GGA-PBE run on trigonal ZnNiBi₂ (P-3m1) finished: ρ_calc = 10.05 g/cm³, avg. NN distance r_NN = 2.694 Å, a = 4.484 Å, c lattice constant = 5.143 Å, Zn-site bond length averaged over the 8 nearest neighbours = 2.874 Å
DFT-LDA run on tetragonal Ba₂ZrTiO₆ (P4/mmm), -1.2% uniaxial strain along [100] finished: calculated energy band gap = 2.2 eV [experiment: unstrained Ba2ZrTiO6 (alloy, Pm-3m): band gap = 3.3 eV (diffuse reflectance)]
GGA-PBEsol run on tetragonal bismuth vanadium tetraoxide (BiVO₄) (P4/nbm), -1% biaxial strain in the (001) plane finished: a = 5.530 Å, c lattice constant = 4.844 Å, ρ_calc = 7.263 g/cm³, avg. NN distance r_NN = 1.849 Å, minimum distance from O to its nearest neighbors = 1.733 Å, distance from O to its farthest first-shell neighbor = 1.733 Å [experiment: unstrained BiVO4 (pucherite, Pbcn): density = 6.57 g/cm³ (calculated from X-ray cell)]
HSE run on orthorhombic SrPbTiSnO₆ (Pmm2) finished: calculated lowest direct band-gap energy E_dir = 4.178 eV
GGA-PBEsol run on trigonal Ce₂ZrO₆ (P-3m1) finished: average volume per atom = 12 Å3/atom
GGA-PBEsol run on GeSiO4 (C2), +1.5% uniaxial strain along [100], other dimensions held (remark: doubtful) finished: hole effective mass (harmonic mean over directions) = 4.724 mₑ
GGA-PBEsol run on CuAlMo2S8 (P2) finished: N(E) within ~0.4 eV of E_F = 0.525 states/eV per atom
GGA-PBE run on cubic Cr₄Ir₇Sn₆ (Im-3m) finished: maximum site-projected spin moment = 3.370 μ_B
RPBE run on hexagonal Mg₅Co₉Sb₇ (P-6) finished: N(E) within ~0.4 eV of E_F = 0.812 states/eV per atom
PET-OMat-S (machine-learned potential) run on rhombohedral Hg₄ZnS₂Te₃ (R3m) finished: isotropic shear modulus μ (Hill approximation) = 15.19 GPa, Hill-averaged Young's modulus = 40.37 GPa, Poisson's ratio from the Hill-averaged bulk and shear moduli = 0.329, polycrystalline P-wave velocity = 2.925 km s⁻¹, polycrystalline shear wave velocity = 1.477 km s⁻¹, Θ_D (elastic) = 156.4 K
PET-MAD-S 1.6 (machine-learned potential) run on Ag9InSnBi (P3m1) finished: incompressibility = 71 GPa
GGA-PBEsol run on Cd4Se3Te (Cm) (remark: doubtful: the gap is so narrow that the bands may be inverted) finished: average electron effective mass = 0.04 mₑ